Crystal & Symmetry & System & Functional & Remark & Result & lab value \\
\hline
CsGeO6I & P312 & - & AM05 & - & lowest q = 0 optical phonon frequency ν$_{opt}$ (minus sign if imaginary) 54.40 cm^-1 & - \\
NiB4 & R-3m & +1.6% biaxial strain in the (0001) plane, other dimensions held & DFT (PBEsol) & - & DOS near E$_{F}$ (about ±0.2 eV) 0.182 states/eV per atom; total energy per atom referenced to zero strain 5.514 meV atom⁻¹; mean in-plane normal stress in the tension-positive convention 8.068 GPa & - \\
Li$_{2}$HgSnS$_{2}$Te$_{2}$ & No. 42 & - & PBEsol+D3(BJ) & doubtful: the gap is so narrow that the bands may be inverted & hole effective mass (harmonic mean over directions) 0.232 mₑ & - \\
TaAg4 & C2/m & - & BLYP & - & DOS near E$_{F}$ (about ±0.4 eV) 0.709 states/eV per atom & - \\
MnZn & P4/mmm & - & WC & - & total magnetic moment per atom 1.56 μB per atom & - \\
ordered BaSrSn$_{0.5}$Ge$_{0.5}$S$_{4}$ & No. 6 & - & HSE06 hybrid DFT & - & calculated direct band gap 3.538 eV & - \\
Sc$_{2}$S$_{2}$Te & No. 71 & - & PET-OMat-S (machine-learned potential) & - & bulk modulus 44 GPa & - \\
UBiTe & No. 129 & +3% isotropic strain within the (001) plane & PBEsol+SOC & - & total magnetic moment per atom 0.74 μB per atom & unstrained UBiTe (P4/nmm): saturation moment per atom 0.7333 μB (single crystal, along c, 2 K, VSM magnetisation against field) \\